formula	space group	expt.	theory	result
GaCrV2O6	P1	-	r²SCAN+U	ρ_calc 5.32 g/cc
double perovskite Ba2MgMoO6	-	band gap 2.7 eV (powder, diffuse reflectance)	r2SCAN	calculated E_g (direct) 2.55 eV
CsFeMo2O8	P-3	-	r²SCAN+U	modulus of rigidity 16 GPa; tensile modulus 36 GPa
Si2O3Br2	R3	-	r²SCAN+rVV10	ρ_calc 3.05 g/cc; signed distance to the hull of all other phases (positive above) 37 meV atom⁻¹; cohesive energy 5.26 eV atom⁻¹
Sr4CrOsTc2O12	P4/m	-	r²SCAN+U	net magnetic moment μ 0.00 Bohr magnetons per atom
HgBr2	C2/m	-	r²SCAN+rVV10	net magnetic moment μ 0.00 Bohr magnetons per atom
V3O4	Cmmm	-	r²SCAN+U	cell volume per atom 10.5 Å3/atom
SrMo2O7	P2/c	-	r2SCAN	formation energy -2.43 eV atom⁻¹
ZnNiF6	R-3	-	r2SCAN	K_0 48 GPa
A15 Ti3Pd	-	-	r2SCAN	formation energy -0.34 eV atom⁻¹
Fe2TaIn	Fm-3m	-	PBEsol	formation energy -0.06 eV atom⁻¹
LiB3	P4/mbm	-	PBE	ρ_calc 1.76 g/cc; signed distance to the hull of all other phases (positive above) -133 meV atom⁻¹; cohesive energy 5.33 eV atom⁻¹; density of states at the Fermi level 0.00 per eV per atom
Na3NiO3	C2/m	-	r2SCAN	highest magnetic moment on any atom 1.71 Bohr magnetons; magnetization 0.00 T; ferromagnetic stabilization energy relative to the lowest competing magnetic order -200 meV per magnetic atom
CuNi2F6	P42/mnm	-	r2SCAN	cell volume per atom 11.0 Å3/atom
LaTb3O6	R3	-	r2SCAN	formation energy -3.78 eV atom⁻¹
PbFCl-type LaSeF	P4/nmm	-	PBE	net magnetic moment μ 0.00 Bohr magnetons per atom
BeSiN2	R3m	-	r2SCAN	calculated band gap E_g 2.50 eV
CoFe(AsO4)2	P-4	-	r²SCAN+U	cell volume per atom 17.2 Å3/atom
La2AuI2	R-3m	-	r²SCAN+rVV10	formation energy -1.29 eV atom⁻¹
CdFeSc4O8	F-43m	-	r²SCAN+U	net magnetic moment μ 0.00 Bohr magnetons per atom
CaPd2Si2	I4/mmm	-	r2SCAN	modulus of rigidity 47 GPa; tensile modulus 123 GPa
TlBO2	P-6m2	-	HSE06	calculated E_g (direct) 3.66 eV
BaCuAs	P-6m2	-	r2SCAN	ρ_calc 6.09 g/cc; signed distance to the hull of all other phases (positive above) -37 meV atom⁻¹; cohesive energy 3.84 eV atom⁻¹; density of states at the Fermi level 0.05 per eV per atom
high-pressure clinoenstatite (MgSiO3)	-	MgSiO3 (enstatite, Pbca): band gap 8.8 eV (300 K, normal-incidence specular reflectance)	HSE06	calculated band gap E_g 6.64 eV